Simulation summary

- NaIn2Br3 (C2/c, monoclinic), C2 ordering, 56% unlike pairs: EV93 mean electronic relative permittivity 4.391, long-wavelength refractive index (mean over directions) 2.095
- Ti3NbSiC2 (Cmcm, orthorhombic): vdW-DF3-opt2 density of states within about 0.4 eV of the Fermi level 0.426 states/eV per atom
- K2SrZn2Se3S (P1, triclinic): HSE06 hybrid DFT calculated band gap 2.58 eV
- Rb2CoF6 (Fm-3m, cubic), [001] axis strained uniaxially by -3.6%: r2SCAN+rVV10 net moment 0.56 μB/atom
- vacancy-ordered double perovskite Rb2PtCl6, +1% isotropic strain within the (001) plane: GGA-PBEsol energy relative to the unstrained cell 0.365 meV/atom, mean in-plane stress, positive in tension 0.212 GPa
- InAlBAs3 (P3m1, trigonal), P3m1 ordering, 33% unlike pairs: DFT-LDA density of states within about 0.4 eV of the Fermi level 0.071 states/eV per atom
- Mn5Ir (Cmmm, orthorhombic): r2SCAN meta-GGA calculated band gap 0.00 eV
- Ir2Rh4Al3Cd3 (Pmmm, orthorhombic): r2SCAN meta-GGA density of states within about 0.4 eV of the Fermi level 0.350 states/eV per atom
- BeHg2Zn2Se5 (R3m, rhombohedral): r2SCAN meta-GGA elastic constant C13 40.59 GPa, elastic constant C33 122.7 GPa, elastic constant C44 18.17 GPa, Poisson's ratio (Hill average) 0.339, longitudinal speed of sound in a polycrystal 3.673 km/s, transverse speed of sound in a polycrystal 1.814 km/s
- Mn5RuFe4 (P4/mmm): SevenNet-l3i5 (machine-learned potential) (remark: doubtful: it relaxed to a cell whose proportions differ from the given one's by over 8%) lowest optical phonon at the zone centre (negative if imaginary) 62.91 cm⁻¹
- FeIr2Al4 (P4_2/mmc, tetragonal): MACE-MPA-0 (machine-learned potential) volume 14.5 Å³/atom
- C4H5BrN2O (P-1, triclinic), -2% isotropic strain within the (001) plane: HSE06+BSE binding energy of the lowest direct exciton 1.620 eV, energy of the lowest bright exciton 3.847 eV, refractive index at 589 nm with excitons 1.830
- CdO (Fm-3m): HSE12s calculated band gap 1.20 eV; vs measured: optical gap = 2.3 eV
- PdAlSn (R3m, rhombohedral): MS-PBEl density of states within about 0.2 eV of the Fermi level 0.393 states/eV per atom, mean Fermi velocity 7.213 10⁵ m/s
- Ta2N (P-31m, trigonal), +2.4% uniaxial deformation along [1-100], cell otherwise fixed: r2SCAN+SOC density of states within about 0.2 eV of the Fermi level 0.345 states/eV per atom, energy relative to the unstrained cell 11.07 meV/atom, uniaxial stress, positive in tension 10.94 GPa
- C10H8 (P2_1/c, monoclinic), at p = 0.5 GPa: r2SCAN+D3(BJ) lattice constant a 7.625 Å, lattice constant b 5.801 Å, lattice constant c 7.839 Å, density 1.342 g/cm³, mean distance to the nearest neighbour 1.119 Å, shortest distance from H to its first shell of neighbours 1.082 Å; vs measured: C10H8 (P21/c): a = 5.708, b = 9.068, c = 14.421 Å (single crystal, 173 K, single-crystal X-ray diffraction, on the paper's own axes)